Computed values

Compound  Space group  Functional  Result  measured
face-centered cubic lithium metal  -  DFT (r2SCAN)  plasma frequency 6.89 eV; rms Fermi velocity 9.01 ×10⁵ m/s; resistivity times mean free path 9.63 ×10⁻¹⁶ Ω m²  Li (Im-3m): plasma energy 6.4 eV (by fitting optical data)
Ta2TiSi2  P4/mbm  DFT (r2SCAN)  plasma frequency 2.62 eV; rms Fermi velocity 4.12 ×10⁵ m/s; resistivity times mean free path 31.4 ×10⁻¹⁶ Ω m²; lowest plasma frequency 2.42 eV; highest plasma frequency 2.99 eV; resistivity times mean free path along best axis 24.3 ×10⁻¹⁶ Ω m²  -
CrGeOS  Imm2  r2SCAN+rVV10  plasma frequency 3.07 eV; rms Fermi velocity 4.10 ×10⁵ m/s; resistivity times mean free path 24.3 ×10⁻¹⁶ Ω m²; lowest plasma frequency 1.14 eV; highest plasma frequency 4.73 eV; resistivity times mean free path along best axis 11.6 ×10⁻¹⁶ Ω m²  -
SrPd2Ga5  Immm  DFT (r2SCAN)  plasma frequency 5.11 eV; rms Fermi velocity 8.52 ×10⁵ m/s; resistivity times mean free path 17.0 ×10⁻¹⁶ Ω m²; lowest plasma frequency 4.35 eV; highest plasma frequency 5.68 eV; resistivity times mean free path along best axis 14.3 ×10⁻¹⁶ Ω m²  -